Simulation summary

With PBEsol, we obtain for TiHfCN (Cm) (uniaxial [010] strain of +1.5%, laterally clamped) an average nearest-neighbor distance ⟨dNN⟩ of 2.175 Å, a shortest Ti nearest-neighbour distance of 2.123 Å and a longest Ti bond length in the first coordination shell of 2.248 Å.

Calculations on HfGe2SiO8 (Pm) with PBEsol yield a mean atomic volume of 9.8 Å3/atom.

With HSE06@PBE, we obtain for Sr2CaMoO6 (Fm-3m) a calculated Eg (direct) of 3.984 eV. Experimentally, Sr2CaMoO6 (P21/c) has an optical gap of 2.7 eV (at room temperature, from the onset of optical absorption).

Calculations on 2H-CuScO2 (P6_3/mmc) ((0001) biaxial strain, ε = -2%) with GLLB-SC (remark: doubtful) yield a hole conductivity effective mass (directional harmonic mean) of 5.562 m0.

With PBE, we obtain for Ga2AlPSb2 (P3m1) (fixed Ga2AlAsSb2 cell) an average nearest-neighbor distance ⟨dNN⟩ of 2.565 Å and a mean distance d_avg of the 4 nearest atoms from the P site of 2.537 Å.

With PBEsol, we obtain for Hf3Zr2CN4 (Immm) (+1.2% biaxial strain in the (001) plane) a lattice parameter a of 3.247 Å, a length of lattice vector b of 4.591 Å, a unit cell dimension c of 15.95 Å, a volumetric mass density of 10.98 g/cc, an average nearest-neighbor distance ⟨dNN⟩ of 2.269 Å and a shortest Zr nearest-neighbour distance of 2.290 Å.

Calculations on InS (Fm-3m) with PBEsol+SOC yield an average DOS within approximately ±0.2 eV of the Fermi level of 0.513 states/eV per atom and a ⟨vF⟩ of 7.530 10⁵ m/s.

With PBE+U, we obtain for La2TiCrO7 (Cmc2_1) a magnetization M of 0.18 μB/atom.

Calculations on ZrV2Nb2N5 (Imm2) with PBE yield an average DOS within approximately ±0.2 eV of the Fermi level of 0.567 states/eV per atom.

With PBE, we obtain for Sr3Fe4Pb4 (Immm) a lattice parameter a of 5.011 Å, a length of lattice vector b of 7.273 Å and a unit cell dimension c of 15.49 Å.

With HSE06, we obtain for B1 LiCl a calculated bandgap energy of 7.85 eV. In experiments on it, the band gap is 9.5 eV (NaCl structure, approximate value).

With LDA (VWN), we obtain for FeCo2Pt (Pmm2) (+2.4% uniaxial strain along [010], other dimensions held) a calculated bandgap energy of 0.00 eV.